Calculated properties

## chalcopyrite AgAlSe2, cobalt incorporated on the aluminum sublattice (Co_Al), with 25% cobalt
SCAN+rVV10 results
calculated widest DOS gap near the Fermi level E_F: 0.953 eV
calculated ε(lowest unoccupied) − ε(highest occupied): 0.000 eV
measured: undoped AgAlSe2 (I-42d): band gap = 2.5 eV

## AsCuO4 (I-4, tetragonal), neutral hydrogen interstitial (H_i), 24-atom supercell
PBEsol results
net spin magnetic moment per cell: 1 Bohr magnetons
maximum site-projected spin moment: 0.492 Bohr magnetons

## AgAlSc (P-62c, hexagonal)
PET-OMAD-S (machine-learned potential) results
remark: doubtful
modulus of rigidity (Hill average): 36.67 GPa
VRH Young's modulus: 96.64 GPa
single-crystal elastic constant C11: 153.4 GPa
single-crystal elastic constant C12: 53.13 GPa
single-crystal elastic constant C13: 81.59 GPa
single-crystal elastic constant C33: 85.49 GPa

## Cr2MoW3(110) surface (P4/mmm, tetragonal), film thickness 4.3 Å
r2SCAN results
calculated bandgap: 0.00 eV

## Al9Cu2Ir (P4/mmm, tetragonal)
PBEsol results
DOS within ~0.4 eV of E_F: 0.336 states/eV per atom

## AsMn2PPt10 (I4/mmm, tetragonal)
PBEsol results
net spin moment: 0.64 μ_B/atom

## Ti3AgS6 (P-31c)
r2SCAN results
DOS within ~0.4 eV of E_F: 0.460 states/eV per atom

## Mg2ScCu (P4mm), neutral Cu vacancy, 32-atom cell, from the pure elements
LDA results
remark: doubtful: it includes the strain energy of another functional's geometry
formation energy: 1.11 eV

## Ga3InSSe3, neutral antisite gallium on the indium sublattice (Ga_In) in a sheet, 32-atom supercell
r2SCAN results
ionization potential: 6.13 eV

## CoMo2NiTi4 (I4/mmm, tetragonal)
SevenNet-l3i5 (machine-learned potential) results
modulus of rigidity (Hill average): 52.48 GPa
VRH Young's modulus: 143.9 GPa
Γ-point frequency of the computational cell's topmost phonon branch: 261.0 1/cm
E_mix (ref. Ti2MoNi and Ti2MoCo, both P4/mmm): -3.616 meV atom⁻¹
Voigt-Reuss-Hill Poisson ratio ν_VRH: 0.372
polycrystalline longitudinal sound velocity: 5.989 km s⁻¹

## AlFe6Sn (P4/mmm, tetragonal), neutral boron interstitial (B_i), 32-atom cell, chemical potentials of the pure elements
r2SCAN results
remark: doubtful: it includes the strain energy of another functional's geometry
formation energy: 1.19 eV

## Mo3W4(110) surface (C2/m, monoclinic), film thickness 13.0 Å
PBEsol results
DOS within ~0.2 eV of E_F: 0.743 states/eV per atom